DFT results

When CsRbK2Pt2Te4 in C2 (+1% biaxial strain in the (010) plane) is calculated with PBEsol, the E_strained − E_unstrained is 1.392 meV per atom and the mean in-plane stress σ_∥ (positive = tensile) is 0.652 GPa.

When NiAu5In4 in C2/m is calculated with r2SCAN, the D(E) averaged from about 0.2 eV below to about 0.2 eV above E_F is 0.406 states/eV per atom.

When Ag2AuCu5 in Imma is calculated with MACE-MPA-0 (machine-learned potential), the cell volume per atom is 14.3 Å^3/atom.

When MgAg2MnO4 in P2/m is calculated with MACE-MPA-0 (machine-learned potential), the lowest ω_opt(Γ) (< 0 if imaginary) is 84.28 cm⁻¹.

We ran PBEsol on IrAgZnGa in F-43m and found that its D(E) averaged from about 0.2 eV below to about 0.2 eV above E_F is 0.381 states/eV per atom, its average band velocity magnitude at E_F is 8.125 10⁵ m/s, its Voigt–Reuss–Hill shear modulus is 32.94 GPa, its polycrystalline Young's modulus (Hill) is 92.90 GPa, its C11 is 181.3 GPa and its C12 is 167.9 GPa.

We ran MS0 on Zr3Co8In in P3m1 (treated as non-magnetic) (remark: doubtful: it includes the strain energy of another functional's geometry) and found that its energy relative to the ferromagnetically initialized state is 243.0 meV per Co atom.

When Fe2In in P-3m1 is calculated with LDA, the cell volume per atom is 13.5 Å^3/atom.

We ran r2SCAN+rVV10 on C12H20CoN2O12 in C2/m (at a pressure of 0.5 GPa) (remark: doubtful: it relaxed to a cell whose proportions differ from the given one's by over 8%) and found that its cell volume per atom is 8.7 Å^3/atom. In the lab, C12H20CoN2O12 (C2/m) at ambient pressure shows a volume of 9.18 Å³/atom (293 K, diffraction).

We ran HSE06 on HgZn4S2Te3 in Cm and found that its calculated minimum direct energy gap is 1.488 eV.

We ran PBEsol on RbCdCl2Br in P4/mmm (+2% uniaxial strain along [001]) and found that its electron effective mass m* is 0.21 mₑ.

We ran MACE-MPA-0 (machine-learned potential) on Tl6OSe2 in P-3m1 (remark: without LO-TO splitting) and found that its highest phonon wavenumber at q = 0 (without LO–TO splitting) is 264 cm⁻¹.

We ran BLYP+SOC on MnCo3 in P63/mmc (+2% (0001) biaxial strain) (remark: doubtful) and found that its calculated energy gap is 0.00 eV.